{"compound": "Fe3Sn", "space_group": "P63/mmc", "system": "spins ferromagnetic", "method": "DFT (PBEsol)", "magnetic moment [μB per atom]": 1.68, "measured": "Fe3Sn (P63/mmc): net moment = 1.7 μB/atom (at 2 K, by SQUID magnetometry, on a single crystal)"}